ULiSiO5 in Aem2 by r2SCAN -> volume 13 Å³/atom
BaSi8 in P-3m1 by PBEsol, quasi-harmonic to first order -> mean linear thermal expansion at 300 K by PBEsol 5.7 10⁻⁶/K, mean linear thermal expansion from 300 to 1000 K by PBEsol 6.6 10⁻⁶/K, mean Grüneisen parameter at 300 K by PBEsol 0.77, thermal pressure coefficient at 300 K by PBEsol 1.24 MPa/K
Ga3Cu3Se4Br4 in P-4 by r2SCAN -> formation energy -0.7 eV/atom
rhombohedral bismuth(III) iodide by r²SCAN+rVV10 -> volume 43 Å³/atom [experimental value: volume = 42.23 Å³/atom (diffraction)]
SnPtLi2 in F-43m by r2SCAN -> formation energy -0.7 eV/atom
cubic plumbous fluoride, start: r²SCAN by GW (G₀W₀@r²SCAN) -> calculated band gap 7.1 eV [experimental value: band gap = 5.0 eV (cubic)]
FeP3 in Im-3 by r2SCAN -> density 4.19 g/cm³, energy above competing phases 96 meV/atom, cohesive energy 3.99 eV/atom, states at Fermi level 0.17 per eV per atom
ZnMg2Cl6 in P-31m by r²SCAN+rVV10 -> volume 22 Å³/atom
GaY3C in Pm-3m by r2SCAN -> magnetic moment 0.0 μB/atom
Y2SiI in R-3m by PBEsol -> resistivity at 300 K 30 μΩ cm
Na5(HPO4)(PO4) in Pmn21 by r2SCAN -> calculated band gap 4.3 eV
Sn2GaZnBa in I4mm by r2SCAN -> phonon-limited resistivity at 300 K along the best direction 10.09 μΩ cm, ratio of the highest to the lowest resistivity by direction 12.28, phonon-limited resistivity at 77 K by Ziman's formula in r2SCAN 3.04 μΩ cm, rise of the phonon-limited resistivity with temperature at 300 K in r2SCAN 0.344 % per K, Drude lifetime of the electrons at 300 K in r2SCAN 10.8 fs, plasma energy in r2SCAN 5.57 eV
HfSnO4 in Pnc2 by HSE06 -> calculated least direct gap 4.84 eV, density 8.30 g/cm³, energy above competing phases 35 meV/atom
K2ZnBr4 in P21 by r2SCAN -> electronic permittivity 2.81
Si4O13P2 in P-1 by r2SCAN -> energy above competing phases 67 meV/atom
InAl3B4O12 in R32 by r2SCAN -> magnetic moment 0.0 μB/atom
Ru2Ca2Si in Immm by r2SCAN -> formation energy -0.3 eV/atom
HfBBr in R3m by r²SCAN+rVV10 -> least plasma energy over polarisations 0.91 eV, share of sunlight that a flat surface absorbs 58 %, plasmonic quality −ε1/ε2 at 633 nm 0.00, reflectance at 633 nm 43 %, contrast of the reflectance between polarisations at 633 nm 17 points
PbMgGe2O6 in C2/c by HSE06 -> calculated band gap 4.5 eV
PdNiSi2 in Pmc2_1 by r2SCAN -> density 6.90 g/cm³, energy above competing phases 29 meV/atom, cohesive energy 5.00 eV/atom, states at Fermi level 0.25 per eV per atom
SrNiSn3 in I4mm by r²SCAN, from the optical spectrum -> plasma energy of the free electrons 4.27 eV
Hf2Ge in I4/mcm by r2SCAN -> magnetic moment 0.0 μB/atom
Cu8Li15Si8 in F-43m by r2SCAN -> magnetic moment 0.0 μB/atom
ZnAsP in I2_12_12_1 by HSE06 -> volume 20 Å³/atom
Mg3In in Cmmm by r2SCAN -> density 3.44 g/cm³, cohesive energy 1.96 eV/atom, states at Fermi level 0.363 per eV per atom
DyBaS2 in Fd-3m by PBEsol -> volume 25 Å³/atom
Pt5Ba in P6/mmm by r2SCAN -> magnetic moment 0.0 μB/atom
RbNaCoH5 in Pmmm by r2SCAN -> magnetic moment 0.0 μB/atom
NiTaHf2H4 in P4/mmm by r2SCAN -> volume 10 Å³/atom
Tl2Au2Br in I4/mmm by r²SCAN+rVV10, for the best-conducting or the mean polarisation (remark: above a zero of ε1 at 1.76 eV that is too damped to count) -> energy of the lowest plasmon for the best-conducting or the mean polarisation 10.43 eV
Cs2PdCl4 (caesium tetrachloropalladate(II)) in P4/mmm by r²SCAN+rVV10 with independent particles and HSE06's gap, at 589 nm -> birefringence at 589 nm, if that lies below the direct gap 0.173, refractive index at 589 nm, if that lies below the direct gap 1.72
NaBiC2O6 in R-3 by DD-r²SCANH with spin-orbit coupling -> calculated band gap 5.8 eV